DFT results

Mg2Rh3Ga [P-3m1] by r2SCAN → calculated bandgap 0.00 eV
rhombohedral Y2CuGaTe4 [R3m, #160] by HSE06 → calculated bandgap 0.39 eV
tetragonal Mg2SbN3 [P42/mnm, #136] by HSE06 → calculated bandgap 2.68 eV
cubic In2ZrBr6 [Fm-3m, #225] by HSE06 → calculated bandgap 3.57 eV
rhombohedral NaBiTi2O6 [R3, #146] by PBE → calculated bandgap 2.84 eV [experiment: Bi0.5Na0.5TiO3 (rhombohedral perovskite, R3c): band gap 3.3 eV]
triclinic PBr3Cl6 [P1, #1] by r²SCAN+D4 → calculated bandgap 2.33 eV
hexagonal CsMgCl3 [P63/mmc, #194], start: r²SCAN by GW (G₀W₀@r²SCAN) → calculated bandgap 8.58 eV [experiment: band gap 8.5 eV]
hexagonal RbSrBi [P63/mmc, #194] by r2SCAN → calculated bandgap 0.39 eV
tetragonal UNS [P4/nmm, #129] by r2SCAN → calculated bandgap 0.00 eV
orthorhombic SrB2O4 [Aea2, #41] by HSE06 → calculated bandgap 7.00 eV
trigonal LaAl2(BO3)3 [P321, #150] by r2SCAN → calculated bandgap 5.38 eV
rhombohedral Th3Sn2Se8 [R-3m, #166] by r²SCAN+rVV10 → calculated bandgap 2.17 eV
rhombohedral U3N4S [R-3m, #166] by HSE06 → calculated bandgap 0.00 eV
CaBe2Ge2-type BaPt2As2 by r2SCAN → calculated bandgap 0.00 eV
rhombohedral NaBaAu3Sb2 [R-3m, #166] by HSE06 → calculated bandgap 0.00 eV
LiNi2F6 [Cmmm] by r²SCAN+U → calculated bandgap 0.00 eV